{"compound": "rock-salt AgBr", "space_group": "Fm-3m", "method": "PET-OMAD-S (machine-learned potential)", "V/N [Å3/atom]": 22.9, "experiment": "volume = 24.04 Å³/atom (diffraction)"}
{"compound": "Ba2InSbO6", "space_group": "P4/mmm", "method": "r²SCAN", "V/N [Å3/atom]": 14.5}